{"compound": "Co-Fe compound CoFe", "space_group": "R3̄m", "method": "optB86b-vdW+SOC", "remark": "doubtful: it includes the strain energy of another functional's geometry", "total energy with respect to the C2/m structure [meV per atom]": -15.80}
{"compound": "C₁₀H₂I₂O₂S₂", "space_group": "P2₁/c", "method": "HSE06+D3(BJ)", "calculated smallest direct gap [eV]": 1.792, "hole effective mass mh* harmonically averaged over directions [m0]": 1.280}
{"compound": "ordered In₀.₅Ga₀.₅P", "space_group": "P3m1", "method": "PET-OMat-S (machine-learned potential)", "volume per atom [Å3/atom]": 23.6}
{"compound": "Pd-Au-Cu-Sn compound Pd₄AuCuSn₄", "space_group": "Pm", "method": "r²SCAN+rVV10", "calculated bandgap [eV]": 0.00}
{"compound": "Ni2Cu2In5Bi", "space_group": "P3m1", "method": "PBEsol", "volume per atom [Å3/atom]": 18.9}
{"compound": "GeHg₂P₄Pb", "space_group": "I4̄", "method": "r²SCAN", "volume per atom [Å3/atom]": 24.7}
{"compound": "HfNaNbO₆Sr", "space_group": "F4̄3m", "system": "+3% biaxial strain in the (001) plane, other dimensions held", "method": "PBEsol", "remark": "doubtful", "hole effective mass mh* harmonically averaged over directions [m0]": 1.517}
{"compound": "BN", "space_group": "Fmm2", "method": "HSE06", "calculated smallest direct gap [eV]": 5.892, "observed": "BN (hexagonal (layered), P63/mmc): smallest direct gap 6.42 eV (film, 300 K, photocurrent excitation spectroscopy)"}
{"compound": "MnHg3Se4", "space_group": "P-43m", "system": "+1% biaxial strain in the (111) plane, other dimensions held", "method": "MACE-MPA-0 (machine-learned potential)", "strain energy Es [meV per atom]": 1.697, "mean biaxial stress (tension positive) [GPa]": 0.900}
{"compound": "Hf4N3", "space_group": "C2/m", "method": "LDA", "remark": "doubtful: it includes the strain energy of another functional's geometry", "formation energy per atom [eV/atom]": -1.96}
{"compound": "ordered Cd₀.₆Hg₀.₄S", "space_group": "Imm2", "method": "PBEsol", "remark": "without LO-TO splitting", "highest phonon wavenumber at q = 0 (without LO–TO splitting) [1/cm]": 287}
{"compound": "NaHg₂GaS₄ (sodium mercury gallium sulfide)", "space_group": "I4̄2m", "method": "BLYP", "calculated bandgap [eV]": 0.61}